First-principles data

When a nanosheet of monoclinic Hf3S2Se2Te2 in #12 (1-layer-thick film) is calculated with rev-vdW-DF2 (remark: doubtful: the average over energy may be far from the value at the Fermi level itself, and can even change the other way), the density of states within about 0.2 eV of the Fermi level is 0.094 states/eV per atom. We ran PBEsol on an O substitutional on N in rhombohedral Zr3N2 in #167 (1/12 substitution) and found that its density of states within about 0.4 eV of the Fermi level is 0.440 states/eV per atom. When Mg substituting for In in In2SbAs in P-4m2 (1 in 16) is calculated with r2SCAN+SOC (remark: doubtful: it includes the strain energy of another functional's geometry), the substitution energy is -0.1 eV. We ran HSE06@PBE on the (010) orthorhombic ordered Sn0.5Ge0.5O2 surface in #65 (13.1 Å thick film) and found that its ionization energy is 8.8 eV. When orthorhombic LiCuAg6O4 in #23 is calculated with MACE-MPA-0 (machine-learned potential) (remark: doubtful: the cell and its end members may not have kept one structure), the energy of mixing from LiAg3O2 and CuAg3O2 in the Ibam structure is -4.624 meV/atom. We ran PBE on a B substitutional on C (next to 4 V and 2 W) in orthorhombic WVC2 in #25 (12.5% B substitution) and found that its lattice constant a is 2.799 Å, its lattice constant b is 2.888 Å, its lattice constant c is 4.993 Å, its mean distance from the doped site to its 6 nearest neighbours is 2.206 Å and its change in volume per atom is 1.281 %. When cubic ordered Al0.25Ga0.75P in #215 is calculated with PBEsol, the volume is 20 Å³/atom. When a neutral O vacancy (site 1 of 2) in CdZnSiO4 in I212121 (28-atom cell) is calculated with PBE, the calculated widest gap near the Fermi level is 2.224 eV and the calculated gap between filled and empty levels is 2.224 eV. When monoclinic MgGeO3 in #8 is calculated with HSE06@PBE, the calculated widest gap near the Fermi level is 2.004 eV and the calculated gap between filled and empty levels is 2.004 eV. Measurements on MgGeO3 (Pbca) find an optical gap of 5.68 eV (polycrystal, 295 K, diffuse reflectance). When Zr substituting for Nb (site 1 of 4) in TaNb4N5 in Amm2 (12.5% Zr) is calculated with PBEsol, the lattice constant a is 2.862 Å, the lattice constant b is 2.947 Å, the lattice constant c is 25.54 Å, the mean distance from the doped site to its 6 nearest neighbours is 2.258 Å and the change in volume per atom is 1.159 %. When the (10-10) trigonal Ti3CN2 surface in #164 (7.9 Å thick film) is calculated with r2SCAN (remark: doubtful: it includes the strain energy of another functional's geometry), the surface energy is 3.2 J/m2. We ran PBEsol on tetragonal Ga3As2N in #119 and found that its energy of formation is -0.2 eV/atom. When the (110) cubic LiMg2Ag surface in #225 (7.1 Å thick film) is calculated with WC (remark: doubtful: it includes the strain energy of another functional's geometry), the surface energy is 0.9 J/m2. We ran PBE on a nanosheet of rhombohedral CaNiPI in #160 (2-layer) and found that its net moment is 0.1 μB/atom. When a neutral Hf interstitial in HfMoC in Pnma (24-atom cell, from the pure elements) is calculated with AM05 (remark: doubtful: it includes the strain energy of another functional's geometry), the defect formation energy is 5.3 eV. We ran PBEsol on orthorhombic ordered Sn0.25Si0.75O2 in #65 and found that its lattice constant a is 6.058 Å, its lattice constant b is 6.229 Å and its lattice constant c is 5.679 Å.